DFT results

When a beta-Si3N4(0001) slab (5.8 Å thick film) is calculated with r²SCAN, the electron affinity χ is 3.64 eV. When Si3N4 (amorphous) is measured, the electron affinity is 2.1 eV. We ran r²SCAN on a freestanding sheet of GaTe and found that its electron affinity χ is 3.45 eV. When an ordered InBr0.5I0.5(010) slab (space group Amm2, #38) (11.6 Å thick film) is calculated with optB88-vdW, the electron affinity χ is 3.48 eV. When a wurtzite InN(10-10) slab (space group P63mc, #186) (6.1 Å thick film) is calculated with HSEsol, the electron affinity χ is 4.47 eV. Experimentally, InN (P63mc) has an electron affinity of 5.8 eV (approximate). We ran GGA-PBE on an ordered AlP0.2As0.8(100) slab (space group Imm2, #44) (6.0 Å thick film) and found that its electron affinity χ is 5.05 eV. We ran GGA-PBE on the (110) surface of zinc-blende InP (space group F-43m) (8.4 Å film) and found that its electron affinity χ is 4.01 eV. Experimentally, it has an electron affinity of 4.4 eV ((110) face, derived from the photoelectric threshold). When a freestanding sheet of ordered Sb2S1.5Se1.5 (space group P2/m, #10) (3 monolayers) is calculated with LDA, the electron affinity χ is 5.09 eV. We ran LDA on an InGaO3(0001) slab (space group R-3, #148) (18.8 Å thick film) and found that its electron affinity χ is 4.85 eV. When the (11-20) surface of GaAlAsSb (space group P3m1) (8.4 Å film) is calculated with GGA-PBEsol, the electron affinity χ is 3.95 eV. When the (11-20) surface of TlSbPBr (space group R3m) (4.0 Å film) is calculated with LDA, the electron affinity χ is 3.87 eV. We ran GGA-PBEsol on a Pb3Se2Te(010) slab (space group P21/m, #11) (8.8 Å thick film) and found that its electron affinity χ is 3.85 eV. When a freestanding sheet of ZnSn3O4 (space group I4mm, #107) (2 monolayers) is calculated with PBE+D3(BJ) (remark: doubtful), the electron affinity χ is 3.45 eV. When an AlGaBAs3(11-20) slab (space group P3m1, #156) (3.8 Å thick film) is calculated with revPBE, the electron affinity χ is 3.73 eV. We ran GGA-PBE on a freestanding sheet of Sc2SeTe2 (remark: doubtful) and found that its electron affinity χ is 4.80 eV. When the (11-20) surface of Ge2SiC (space group P3m1) (7.1 Å film) is calculated with r2SCAN+rVV10, the electron affinity χ is 4.57 eV. We ran GGA-PBE on a sheet of Hf2ZrS6 and found that its electron affinity χ is 5.18 eV. When a LuLaO3(11-20) slab (space group P3m1, #156) (3.8 Å thick film) is calculated with PBE+D3, the electron affinity χ is 1.55 eV. When a rock-salt BaS(110) slab (15.7 Å thick film) is calculated with GGA-PBEsol, the electron affinity χ is 2.23 eV. Experimentally, BaS (cubic, Fm-3m) has an electron affinity of 0.84 eV (800 K). When an Al2Si2O7(001) slab (space group C2/c, #15) (13.2 Å thick film) is calculated with HSE06@PBE, the electron affinity χ is 1.63 eV. We ran GGA-PBEsol on a Zn3SeTe2(11-20) slab (space group P3m1, #156) (6.3 Å thick film) and found that its electron affinity χ is 3.76 eV. We ran HSE06@PBE on a freestanding sheet of Sb3GaSeS3Te2 (space group Cm, #8) (1 ML) (remark: doubtful) and found that its electron affinity χ is 4.91 eV. We ran GGA-PBEsol on a PtKCsCl3Br3(11-20) slab (space group R3m, #160) (3.7 Å thick film) and found that its electron affinity χ is 4.47 eV. We ran GGA-PBEsol on a β-AlNaO2(010) slab (3.5 Å thick film) and found that its electron affinity χ is 2.78 eV. We ran PBEsol+D3(BJ) on a sheet of SnS2 and found that its electron affinity χ is 5.20 eV. When a freestanding sheet of BiScSb2Se2Te4 is calculated with GGA-PBE (remark: doubtful), the electron affinity χ is 4.56 eV. When the Zr_Ti defect in a sheet of TiSe2 (sublattice concentration 1/12) is calculated with GGA-PBE, the electron affinity χ is 5.33 eV. We ran GGA-PBEsol on an ordered Ga0.5Al0.5Sb(11-20) slab (space group P3m1, #156) (4.3 Å thick film) and found that its electron affinity χ is 3.87 eV. We ran LDA on an alpha-PbO2-type GeO2(100) slab (8.7 Å thick film) and found that its electron affinity χ is 7.04 eV. We ran PBEsol+D3(BJ) on a freestanding sheet of BiSbTe3 (space group R3m, #160) (3 monolayers) (remark: doubtful) and found that its electron affinity χ is 4.34 eV. We ran r2SCAN+D3(BJ) on a freestanding sheet of ordered GaSe0.5S0.5 (space group R3m, #160) (4 monolayers) (remark: doubtful) and found that its electron affinity χ is 4.47 eV. When a HfBaTe3(100) slab (space group Pnma, #62) (8.0 Å thick film) is calculated with PBE0@PBE, the electron affinity χ is 3.81 eV. We ran r²SCAN on a sheet of CrSBr and found that its electron affinity χ is 5.30 eV.